Calculated properties

We ran r2SCAN+rVV10 on Hf2TaS5Te (P3m1) and found that its calculated band gap is 0.0 eV.
When PtFeCo₆ (#65) is calculated with PET-OMat-S (machine-learned potential), the bulk modulus is 176 GPa.
When SnSb₂Te₄ (#166) (+0.75% uniaxial strain along [1-100]) is calculated with r2SCAN+rVV10, the lattice constant c is 41.94 Å, the density is 6.319 g/cm³, the mean distance to the nearest neighbour is 3.063 Å, the shortest distance from Sb to its first shell of neighbours is 3.008 Å, the longest distance from Sb to its first shell of neighbours is 3.193 Å and the mean transverse strain is -0.243 %. In experiments on unstrained SnSb2Te4 (R-3m), a = 4.31, c = 41.7 Å (diffraction). In experiments on unstrained SnSb2Te4 (trigonal, R-3m), the density is 6.493 g/cm³ (calculated from lattice parameters).
We ran PBEsol on Sn₄PbSe₅ (#87) and found that its formation energy is -0.5 eV per atom.
We ran HSE06+D3(BJ) on C3Br3N3 (C2/c) (on the lattice of C3Cl3N3) and found that its calculated band gap is 4.6 eV.
We ran HSE06 on ZrCo₃Al₂ (#123) (remark: doubtful: it includes the strain energy of another functional's geometry) and found that its formation energy is -0.2 eV per atom.
When Co₂NiSn (#123) is calculated with GAM, the net magnetic moment is 0.8 μB per atom.
We ran MS-B86bl on Au₄Cu₃Hg (#139) (remark: doubtful) and found that its density of states within about 0.2 eV of the Fermi level is 0.335 states/eV per atom.
We ran r²SCAN on La₃Fe₂O₃P₂ (#139) (+1.5% shear strain between [100] and [001]) and found that its mean distance to the nearest neighbour is 2.216 Å, its shortest distance from P to its first shell of neighbours is 1.856 Å and its longest distance from P to its first shell of neighbours is 1.856 Å.
We ran EV93 on Ga2S2Te (I41md) (-2% biaxial strain in the (110) plane) (remark: doubtful) and found that its mean electron effective mass is 0.49 electron masses.
We ran r²SCAN on VMo₈ (#139) and found that its lattice constant a is 9.393 Å, its lattice constant c is 3.134 Å, its density is 9.833 g/cm³ and its mean distance to the nearest neighbour is 2.701 Å.
We ran MACE-MPA-0 (machine-learned potential) on Y₆Ga₂N (#225) and found that its longitudinal speed of sound in a polycrystal is 4.726 km/s, its transverse speed of sound in a polycrystal is 2.701 km/s and its elastic Debye temperature is 309.0 K.
When MgB₂GeO₆ (#148) (at 4 GPa) is calculated with DD-PBE0, the calculated smallest direct gap is 8.347 eV and the median energy of the optical transitions is 16.03 eV.
When Pd2Si (P-62m) (+0.75% uniaxial strain along [11-20]) is calculated with r²SCAN, the volume is 14 Å³ per atom. Experiment gives unstrained Pd2Si (P-62m) a volume of 13.94 Å³/atom (diffraction).
When C14H18Br2N2Pd (P-1) (at 2 GPa) is calculated with r2SCAN+D3(BJ), the lattice constant a is 6.961 Å, the lattice constant b is 7.599 Å, the lattice constant c is 7.793 Å, the density is 2.407 g/cm³, the mean distance to the nearest neighbour is 1.228 Å and the shortest distance from C to its first shell of neighbours is 1.080 Å. Experimentally, C14H18Br2N2Pd (P-1) has a = 7.746, b = 7.879, c = 7.913 Å (single crystal, 100 K, single-crystal X-ray diffraction, on the paper's own axes).
When Ni2AgIn4 (R-3m) is calculated with SevenNet-0 (machine-learned potential), the lowest optical phonon at the zone centre (negative if imaginary) is 52.78 cm⁻¹.
We ran PBEsol on Sb4MnSe8 (R-3m) and found that its density of states within about 0.4 eV of the Fermi level is 0.395 states/eV per atom, its spin polarisation near the Fermi level is 11.60 % and its largest spin moment on one atom is 3.685 μB.
We ran PBEsol+DMFT on Ti3Ru2Ir (I4/mmm) (+2.4% biaxial strain in the (001) plane) and found that its largest lasting moment of a d shell in the paramagnet is 0.139 μB, its largest instantaneous moment of a d shell is 1.566 μB and its mass enhancement of the quasiparticles is 1.149.
When Ge₃S₅Se (#146) is calculated with HSE06, the calculated band gap is 1.2 eV.
We ran mBJ on CO (Pnma) (at 0.5 GPa) and found that its onset of strong absorption (10 per μm) is 8.170 eV, its reflectance at 589 nm is 2.121 %, its refractive index at 589 nm is 1.341, its extinction coefficient at 589 nm is 0.000, its refractive index at 193 nm is 1.457 and its extinction coefficient at 193 nm is 0.000. Measurements on CO (P213) find a refractive index of 1.3 (film, at 632.8 nm, 20 K, laser interferometry).
We ran r²SCAN on Pd₂Ni₁₃ (#2) (on the lattice of Pd2Cu13) and found that its net magnetic moment is 0.7 μB per atom.
We ran r2SCAN+D4 on C₂₀H₁₀N₂ (#2) (at 6 GPa) (remark: doubtful: the cell isn't fully relaxed) and found that its mean electron effective mass is 1.84 electron masses.
We ran HSE12s on Ca3Ta2O3Te4 (P63) (remark: doubtful: the average over energy may be far from the value at the Fermi level itself, and can even change the other way) and found that its density of states within about 0.4 eV of the Fermi level is 0.271 states/eV per atom.
When Mn₃Pt₂Pd₅ (#123) is calculated with r²SCAN, the density of states within about 0.2 eV of the Fermi level is 0.490 states/eV per atom, the spin polarisation near the Fermi level is -8.14 % and the largest spin moment on one atom is 4.138 μB.